DFT results

Task: estimate the HSE06 result for zinc tin chloride (ZnSnCl₆) (P3̄).
Answer: mean atomic volume 26.4 Å3/atom

Task: estimate the PBEsol result for Ca2Pd3AgGa4 (P-4m2) (+1% biaxial strain in the (001) plane).
Answer: mean atomic volume 18.8 Å3/atom

Q: What does r²SCAN give for intermetallic TiIr (Pmma)?
A: The mean atomic volume is 14.9 Å3/atom.
In the lab, TiIr (P4/mmm) shows a volume of 14.74 Å³/atom (diffraction).

Q: What does r2SCAN+D3(BJ) give for C8H7BrO2Ru (P-1) (at 6 GPa)?
A: The mean atomic volume is 9.2 Å3/atom.
Measurements on C8H7BrO2Ru (P-1) at ambient pressure find a volume of 12.71 Å³/atom (298 K, diffraction).